DFT (PBEsol) run on ordered Ge0.375Si0.625 (Amm2), biaxially strained by +1% in the (100) plane finished: volume = 21 Å^3/atom
PET-MAD-S 1.6 (machine-learned potential) run on Sn3N4 (P31c) finished: volume = 17 Å^3/atom
SevenNet-l3i5 (machine-learned potential) run on AgIn (Pm) finished: volume = 22 Å^3/atom
DFT (PBE) run on CsKNO8I (I-4m2) finished: volume = 20 Å^3/atom
PET-OMAD-S+D3(BJ) (machine-learned potential) run on ZrPtS4 (P2/m) finished: volume = 18 Å^3/atom
rVV10 run on Ge2SbAlTe5 (P3m1) finished: volume = 30 Å^3/atom
PET-MAD-S 1.6 (machine-learned potential) run on BiSbO4 (Cmmm), +2.4% uniaxial strain along [010] finished: volume = 15 Å^3/atom; vs experiment: unstrained BiSbO4 (C2/c): volume = 12.86 Å³/atom (293 K, diffraction)
r2SCAN meta-GGA run on B33 TiNi (Cmcm) finished: volume = 14 Å^3/atom; vs experiment: TiNi (P21/m): volume = 13.73 Å³/atom (diffraction)
DFT (PBEsol) run on ordered Mg0.25Hg0.5Zn0.25Se (I-42m) finished: volume = 27 Å^3/atom
PET-OMat-S (machine-learned potential) run on Cd5HgS6 (Cm) finished: volume = 26 Å^3/atom
PET-OMat-S (machine-learned potential) run on HfSn3O8 (P2/m) finished: volume = 13 Å^3/atom
DFT (PBE) run on Li4AuInSn2 (R-3m) finished: volume = 18 Å^3/atom